DFT results

compound, symmetry, system, theory, calculated bandgap energy [eV], lab value
(112̄0)-oriented PbCdSSe surface, #160, film thickness 4.1 Å, vdW-DF-cx, 1.90, -
InGa₂AlSb₄, #8, -, LDA, 0.00, -
(010)-oriented InGa₂As₃ surface, #44, film thickness 18.3 Å, PBE+D3, 0.67, -
NaH2OCl, Cmcm, -, HSE06@PBE, 6.31, -
InBP₂, #156, -, PBE+D3(BJ), 0.00, -
ZrTiO₄, #31, -, PW91, 3.36, "ZrTiO4 (alloy, Pbcn): band gap = 3.65 eV (diffuse reflectance at room temperature)"
CaGa₂, -, "(101̄0) surface slab, approximately 8 Å thick, with In on the outermost Ga sites", PBEsol, 0.00, -
(112̄0)-oriented GeSi₃ surface, #160, "hydrogen-terminated film, 3.9 Å thick", PBE0@PBE, 3.53, -
(110)-oriented zinc-blende AlP surface, #216, film thickness 7.7 Å, SCAN, 1.73, "bulk AlP (zincblende, F-43m): band gap = 2.43 eV (300 K, indirect)"
(010)-oriented GeSi₃O₈ surface, #71, film thickness 9.0 Å, HSE06@PBE, 5.01, -
rock-salt PbTe, #225, -, PBE, 0.83, band gap = 0.31 eV (direct)
(112̄0)-oriented LaLuO₃ surface, #156, film thickness 3.8 Å, HSE06@PBE, 4.44, "bulk LaLuO3 (perovskite, Pnma): optical gap = 5.6 eV"